First-principles data

Ba2Y2Ag2S2TeSe3 [Cm] by GGA-PBEsol -> static dielectric constant κ 17
Mg2Cd3S4Se [Imm2], +1.5% biaxial strain in the (001) plane, other dimensions held by r²SCAN -> static dielectric constant κ 8
rutile germania, uniaxial [110] strain of +1% by LDA -> static dielectric constant κ 14; vs experimental value: unstrained GeO2 (P42/mnm): static permittivity 14.5 (single crystal, in the basal plane, infrared reflectance)
SrCoO6Br [P312] by GGA-PBEsol (remark: doubtful) -> static dielectric constant κ 13